Simulation summary

Calculations on cubic CaSiO3 perovskite (-1.5% biaxial strain in the (001) plane) with DFT (r2SCAN) yield an average volume per atom of 9.0 Å³/atom. Experiment gives unstrained CaSiO3 (P-1) a volume of 13.36 Å³/atom (diffraction). With r2SCAN+rVV10, we obtain for V2W2STe7 in P3m1, No. 156 an average volume per atom of 24.8 Å³/atom. Calculations on Ga4InHgSe8 in P-42m, No. 111 (-1% biaxial strain in the (001) plane) with DFT (r2SCAN) yield an average volume per atom of 26.9 Å³/atom. Calculations on Sn4S4SeTe3 in P3m1, No. 156 (-1% biaxial strain in the (0001) plane) with rev-vdW-DF2 yield an average volume per atom of 26.4 Å³/atom.